Calculated properties

Calculations on rhombohedral Ga4Al3PAs6 [R3m] (at 3 GPa) with DFT (PBEsol) yield a volume per atom of 21.6 Å³/atom.
Calculations on Na2Cd3Se4 [P-43m] with PBE+D3(BJ) yield a heat of formation of -0.68 eV per atom.
With DFT-LDA, we obtain for V6AlSb [Pm-3] (remark: doubtful: it includes the strain energy of another functional's geometry) a heat of formation of -0.15 eV per atom.
Calculations on HfZrCN [Pmn21] with MACE-MPA-0 (machine-learned potential) yield an energy relative to the Pmm2 ordering of -1.329 meV atom⁻¹.
Calculations on rhombohedral BaB2ZrO6 [R-3] ((0001) biaxial strain, ε = -3%) with PET-OMAD-S+D3(BJ) (machine-learned potential) yield a volume per atom of 12.6 Å³/atom. Measurements on unstrained BaB2ZrO6 (R3c) find a volume of 13.07 Å³/atom (diffraction).
With DFT (PBE), we obtain for δ-TaN a calculated band gap E_g of 0.00 eV. Experimentally, it has a band gap of 0 eV (NaCl type, a metal, no gap).
With MACE-MPA-0 (machine-learned potential), we obtain for cubic lutetium calcium sulfide Lu2CaS4 [Fd-3m] (remark: without LO-TO splitting) a maximum zone-center phonon frequency (no LO-TO splitting) of 325 cm⁻¹.
With DFT (PBE), we obtain for a sheet of ZrTiSe2Te2 (+3% biaxial strain in its plane) a lowest zone-center optical phonon frequency (negative if imaginary) of -30.04 cm⁻¹.
Calculations on orthorhombic copper gallium fluoride CuGaF4 [Cmmm] (at 1 GPa) with CHGNet 0.3.0 (machine-learned potential) yield a volume per atom of 12.6 Å³/atom.
With DFT (PBE), we obtain for tetragonal SnCO4 [I-4] ((001) biaxial strain, ε = -2.4%) a volume per atom of 13.0 Å³/atom.
With DFT (PBE), we obtain for trigonal ZrV5CN5 [P3m1] a N(E) within ~0.4 eV of E_F of 0.460 states/eV per atom.
With r2SCAN meta-GGA, we obtain for orthorhombic Ti2CN [Pmm2] (uniaxially strained by +1.6% along [010]) a volume per atom of 10.4 Å³/atom.
Calculations on Mg2ZnN2 [I4/mmm] with r²SCAN+rVV10 yield a calculated smallest valence-to-conduction band gap at the same k-point of 0.779 eV.
Calculations on TiTa [Cmmm] (+2.4% uniaxial strain along [100], other dimensions held) with CHGNet 0.3.0 (machine-learned potential) yield a lowest zone-center optical phonon frequency (negative if imaginary) of 58.55 cm⁻¹.
With MACE-MPA-0 (machine-learned potential), we obtain for trigonal intermetallic FeCoPd [P3m1] (uniaxially strained by -1% along [0001]) a strain energy E_s of 1.067 meV atom⁻¹ and a uniaxial stress (+ tensile, − compressive) of -2.621 GPa.
Calculations on orthorhombic ordered PtGe0.5Si0.5 [Pmc21] with WC (remark: doubtful: it includes the strain energy of another functional's geometry) yield a heat of formation of -0.58 eV per atom.
Calculations on tetragonal titanium sulfide TiS2 [P42/nmc] (at 8 GPa) with GFN1-xTB (tight binding) yield a lowest zone-center optical phonon frequency (negative if imaginary) of 103.4 cm⁻¹.
With rVV10, we obtain for TaSn4S10 [P-3m1] a D_calc of 4.726 g/cc, a mean distance to the closest neighbouring atom of 2.594 angstrom, a unit-cell edge length a of 3.674 angstrom, a lattice parameter c of 29.35 angstrom and an average distance from the Ta site to its 6 nearest neighbors of 2.552 angstrom.
With DFT (PBE), we obtain for monoclinic tin germanide Sn4Ge3 [C2/m] ((010) biaxial strain, ε = +2.4%) a N(E) within ~0.2 eV of E_F of 0.510 states/eV per atom and an average of the two in-plane principal stresses (tension taken as positive) of 0.456 GPa.
With SevenNet-0 (machine-learned potential), we obtain for monoclinic ordered CuGa0.5Al0.5O2 [Pc] a lowest zone-center optical phonon frequency (negative if imaginary) of 33.16 cm⁻¹.
With GFN1-xTB (tight binding), we obtain for orthorhombic PbSi3C2Ge2 [Cmm2] a lowest zone-center optical phonon frequency (negative if imaginary) of 39.98 cm⁻¹.
With PW91, we obtain for fcc Cu a N(E) within ~0.2 eV of E_F of 0.293 states/eV per atom and an average electron speed at the Fermi level of 11.24 10⁵ m/s.
With DFT (PBEsol), we obtain for trigonal Na2PF [P3] a volume per atom of 18.6 Å³/atom.
Calculations on tetragonal ordered Hf0.5Zr0.5O2 [P-4m2] (uniaxially strained by -0.8% along [110]) with DFT (PBEsol) yield a total (electronic + ionic) dielectric constant of 50.7. Measurements on Hf0.5Zr0.5O2 (alloy, Pca21) find a static permittivity of 33.66 (at 100 kHz, 12 nm ALD ferroelectric film between TiN electrodes, annealed at 500 °C, from butterfly-shaped voltage sweep, capacitance-voltage).